Computed values

Crystal & Symmetry & System & experimental value & Method & Remark & Result \\
\hline
Au3Bi3In2Sn & P3m1 & +1% biaxial strain in the (0001) plane & - & GGA-PBE & - & volume per atom 27.7 Å³ per atom \\
ilmenite-type lithium niobate & R$\bar{3}$ & - & highest zone-centre phonon 738 cm⁻¹ (powder, Raman scattering) & r²SCAN & without LO-TO splitting & ω$_{max}$(Γ) 790 cm^-1 \\
InAl$_{5}$Sb$_{6}$ & P31m & ε$_{biax}$ = +2.4% in the (10$\bar{1}$0) plane, all other strains zero & - & AM05 & - & directionally averaged hole effective mass (harmonic mean) 0.134 m0; total energy per atom referenced to zero strain 12.94 meV/atom; mean in-plane stress σ$_{∥}$ (positive = tensile) 2.677 GPa \\
V$_{2}$SiC & P4/mmm & - & - & GGA-PBE & - & formation energy per atom 0.20 eV atom⁻¹ \\
orthorhombic magnesium germanium nitride & Pna2$_{1}$ & -0.75% strain applied along the [001] axis & - & GGA-PBEsol & - & longest center-to-vertex distance in the Ge coordination polyhedron 1.875 Å; mean transverse strain ε$_{trans}$ 0.174 % \\
rhodium dioxide (RhO$_{2}$) & - & isolated sheet, both in-plane lattice constants changed by -1% & - & GGA-PBEsol & - & average distance from each atom to its closest neighbor 1.976 Å; thickness between the outermost atoms 1.872 Å; shortest O–neighbor distance in the first coordination shell 1.976 Å; longest center-to-vertex distance in the O coordination polyhedron 1.976 Å \\
HfNb$_{2}$TiO$_{8}$ & Cmm2 & - & - & LDA & - & largest single-site spin moment (m$_{max}$) 0.000 μ_B \\
AlAs₆Ga₄In & Cm, monoclinic & +3.6% biaxial strain parallel to (001) & - & MACE-MPA-0 (machine-learned potential) & - & volume per atom 25.9 Å³ per atom \\